{"formula": "Sn3PbS2Se2", "case": "nanosheet, +1.5% in-plane biaxial strain", "xc": "PBE", "energy relative to the unstrained cell [meV/atom]": 2.897, "mean in-plane stress, positive in tension [N/m]": 0.657}
{"formula": "orthorhombic In2ClI", "sg": "Amm2", "xc": "LDA", "remark": "without LO-TO splitting", "highest zone-center phonon [cm⁻¹]": 128}
{"formula": "Y2AlBN4", "sg": "Cm", "xc": "HSE06@PBE", "calculated band gap [eV]": 2.9}
{"formula": "CoPd2Pt", "sg": "Cm", "xc": "PBEsol", "magnetic moment [μB per atom]": 0.7}
{"formula": "hexagonal TaWS4", "sg": "P-6m2", "xc": "PBEsol", "calculated band gap [eV]": 0.0}
{"formula": "orthorhombic InAlSbAs", "sg": "Pmm2", "xc": "PBEsol", "volume [Å³ per atom]": 28}
{"formula": "cubic Al3GaAs4", "sg": "P-43m", "case": "(111) biaxial strain, ε = -2.25%", "xc": "PBEsol", "lattice constant a [Å]": 5.616, "density [g/cm³]": 4.226, "mean distance to the nearest neighbour [Å]": 2.425, "shortest distance from Ga to its first shell of neighbours [Å]": 2.426, "longest distance from Ga to its first shell of neighbours [Å]": 2.454, "strain normal to the (111) plane [%]": 1.220}
{"formula": "GeIn2Te4", "case": "nanosheet, +1.5% in-plane biaxial strain", "xc": "WC", "work function [eV]": 5.1}
{"formula": "monoclinic Hf2TaCN2", "sg": "Pm", "case": "lattice fixed to that of Hf2ZrCN2", "xc": "PBEsol", "calculated band gap [eV]": 0.0}
{"formula": "hexagonal Ca3Mn3SiGe2", "sg": "P63/mmc", "xc": "PBE", "formation energy [eV per atom]": -0.2}
{"formula": "Cd8Se5Te3", "sg": "P3m1", "case": "-3% biaxial strain in the (0001) plane", "xc": "PBEsol", "volume [Å³ per atom]": 29}
{"formula": "Zn6S2Se3Te", "sg": "P3m1", "xc": "r2SCAN", "electron effective mass [electron masses]": 0.15}
{"formula": "hexagonal tungsten carbide (WC)", "sg": "P63mc", "experiment": "WC (α, P-6m2): formation enthalpy -9.67 kcal/mol (298.15 K)", "xc": "PBEsol", "formation energy [eV per atom]": 0.5}
{"formula": "Zn3SeTe2", "sg": "P3m1", "case": "-2% biaxial strain in the (0001) plane", "xc": "r2SCAN", "hole mass (harmonic mean over directions) [m_e]": 0.301, "energy relative to the unstrained cell [meV/atom]": 8.053, "mean in-plane stress, positive in tension [GPa]": -2.458}
{"formula": "tetragonal NbNiAl2", "sg": "I-4m2", "xc": "MACE-MPA-0 (machine-learned potential)", "volume [Å³ per atom]": 15}
{"formula": "BAl5N5P", "sg": "P3m1", "xc": "LDA", "hole mass (harmonic mean over directions) [m_e]": 0.398}
{"formula": "scheelite-type NaO4I", "sg": "I41/a", "case": "-3% biaxial strain in the (001) plane", "xc": "LDA", "electron effective mass [electron masses]": 0.49}
{"formula": "cubic lithium hydride (LiH)", "sg": "Fm-3m", "case": "+5.4% [110]/[001] shear strain", "xc": "HSE06@PBE", "calculated band gap [eV]": 4.0}
{"formula": "trigonal SiGe", "sg": "P3m1", "xc": "revPBE", "formation energy [eV per atom]": 0.0}
{"formula": "orthorhombic Fe4Co3Pt", "sg": "Cmmm", "xc": "MACE-MPA-0 (machine-learned potential)", "volume [Å³ per atom]": 12}
{"formula": "α-SnO", "sg": "P4/nmm", "case": "-1% biaxial strain in the (001) plane", "experiment": "unstrained SnO (P4/nmm): volume 18.13 Å³/atom (296 K, diffraction)", "xc": "rVV10", "volume [Å³ per atom]": 19}
{"formula": "rhombohedral YInB2N4", "sg": "R3m", "xc": "PBEsol", "calculated band gap [eV]": 0.0}
{"formula": "orthorhombic Cr2ZrTiN4", "sg": "Pmm2", "case": "uniaxial [010] strain of +1%", "xc": "PBE", "magnetic moment [μB per atom]": 0.5}
{"formula": "PdSeS", "sg": "P21/c", "xc": "rVV10", "formation energy [eV per atom]": -0.3}